Simulation summary

Formula & Space group & Case & measured & Theory & Remark & Result \\
\hline
GaKPbS4 & I-4, no. 82 & - & - & DFT-PBEsol & without LO-TO splitting & highest zone-center phonon frequency 359 cm-1 \\
rutile-type tantalum(IV) oxide & - & -3.6% (110) biaxial strain, out-of-plane dimension fixed & TaO2 (P42/mnm): band gap = 0.3 eV (film, spectroscopic ellipsometry) & TPSS & - & calculated band gap 0.00 eV \\